Task: estimate the r2SCAN+rVV10 result for a neutral Mg vacancy in MgBeSe2 in I-42d (Mg-rich).
Answer: formation energy 5.18 eV

Q: What does r2SCAN+rVV10 give for ZnSi2CN2 in P63mc?
A: The volume is 10.3 Å³/atom.

Q: What does r2SCAN+rVV10 give for ZnBeTe2 in Pna21?
A: The magnetic moment is 0.00 μB/atom.

Q: What does r2SCAN+rVV10 give for Ba2CaB2N4 in C2/m?
A: The volume is 17.0 Å³/atom.

Task: estimate the r²SCAN result for NdPt4In in C2221 (spin-unpolarized).
Answer: formation energy -0.88 eV/atom

Q: What does r²SCAN give for HfTi2N3 (001) in Cmmm?
A: The surface energy is 1.56 J/m2.

Task: estimate the r²SCAN result for FeAl in P4/mmm.
Answer: magnetisation 0.00 T, size of the spin polarisation at Fermi level 0.00 % and lead of parallel spins over the best other order -179 meV per magnetic atom

Task: estimate the r2SCAN+rVV10 result for a neutral Cu vacancy (Vac_Cu) in sulvanite-type Cu3VTe4 in P-43m.
Answer: change of the net moment by a vacancy 0.00 μB

Q: What does r²SCAN give for Ta9As2S6 in P-62m?
A: The formation energy is -0.75 eV/atom.

Q: What does r²SCAN give for Zr2CO in Fd-3m?
A: The mean surface energy of the equilibrium shape is 1.86 J/m², the share of the equilibrium shape on its main form of face is 52 %, the flatness of the equilibrium shape is 1, the elongation of the equilibrium shape is 1, the sphericity of the equilibrium shape is 0.93 and the formation energy of a 5 nm particle is -1.781 eV per atom.

Q: What does r²SCAN give for Ca4NiGe3 in C2/m?
A: The volume is 24.4 Å³/atom.

Task: estimate the HSE06 result for LaAuO2 in R-3m.
Answer: computed band gap 3.76 eV

Q: What does HSE06 give for cubic ZrW2O8 in P213?
A: The computed least direct gap is 5.27 eV and the computed band gap with spin-orbit coupling is 5.17 eV.
In the lab, ZrW2O8 (P213) shows an optical gap of 4.0 eV (at an unstated temperature) and a band gap of 4.0 eV (powder).

Task: estimate the r²SCAN result for Zr4GaPbC2 in P-6m2.
Answer: density 7.76 g/cm³, energy above competing phases 35 meV/atom, cohesive energy 6.27 eV/atom and states at Fermi level 0.26 per eV per atom

Task: estimate the r²SCAN result for Li2Ga2TiGeO8 (4-3-11) in R3 (remark: may be polar).
Answer: surface energy 1.35 J/m2

Q: What does r2SCAN+U give for MoO3 in R3?
A: The magnetic moment is 0.00 μB/atom.

Q: What does r2SCAN+rVV10 give for NdCoSi in P213 (remark: 4f levels left out)?
A: The computed band gap is 0.00 eV.

Task: estimate the r²SCAN result for Zr2Al4C5 (0001) in R-3m.
Answer: surface energy 1.19 J/m2

Q: What does r2SCAN+rVV10 give for NbRuW17S35 in P3m1?
A: The density is 7.64 g/cm³, the energy above competing phases is 62 meV/atom and the cohesive energy is 5.74 eV/atom.

Task: estimate the HSE06 result for Ca3Cd2As2Se2 in Pnnm.
Answer: computed least direct gap 1.53 eV

Q: What does r²SCAN give for AgCu2O4 in P21/c?
A: The volume is 11.4 Å³/atom.

Q: What does r2SCANh give for NaCuTa2N4 in P-3m1?
A: The computed band gap is 1.79 eV.

Task: estimate the r²SCAN result for Ta6Nb2C5As4 in P2/m (spin-unpolarized).
Answer: volume 14.4 Å³/atom

Task: estimate the r²SCAN result for TiTaPd6 in P63/mmc.
Answer: largest atomic moment 0.31 μB, magnetisation 0.03 T, size of the spin polarisation at Fermi level 11 % and lead of parallel spins over the best other order 5.7 meV per magnetic atom

Q: What does r2SCAN+rVV10 give for Na12Cd6Te11 in Cm?
A: The density is 4.35 g/cm³, the energy above competing phases is 67 meV/atom and the cohesive energy is 2.50 eV/atom.

Q: What does r²SCAN give for HoCuO2 in P21/c?
A: The formation energy is -2.59 eV/atom.

Task: estimate the r2SCAN+rVV10 result for KLi3TiO4 in P-1.
Answer: electron self-trapping energy 1.08 eV, depth of the self-trapped electron's level 2.33 eV and depth of the level of an electron self-trapped on Ti 2.33 eV

Q: What does r²SCAN give for NdCuO3 in R-3c (remark: 4f moments left out)?
A: The magnetic moment is 0.00 μB/atom.

Task: estimate the PBEsol result for C14 HfAl2 in P63/mmc.
Answer: density 7.61 g/cm³, energy above competing phases -28 meV/atom and states at Fermi level 0.30 per eV per atom
Measurements on HfAl2 (P63/mmc) find a density of 7.532 g/cm³ (X-ray).

Task: estimate the r²SCAN result for Tl2TiF6 in R-3m.
Answer: density 6.18 g/cm³ and cohesive energy 4.55 eV/atom

Q: What does HSE06, as a correction to r2SCAN+rVV10 give for Zn4Ga7O4N7HF (010) in Pmn21?
A: The ionisation energy by HSE06 is 8.03 eV and the electron affinity by HSE06 at the most stable face is 5.57 eV.

Q: What does rev-vdW-DF2 give for BiSeI in P321?
A: The formation energy is -0.41 eV/atom.
As measured, BiSeI (Pnma) has a formation enthalpy of -27.2 kcal/mol, or -0.393 eV/atom (vapour pressure measurement).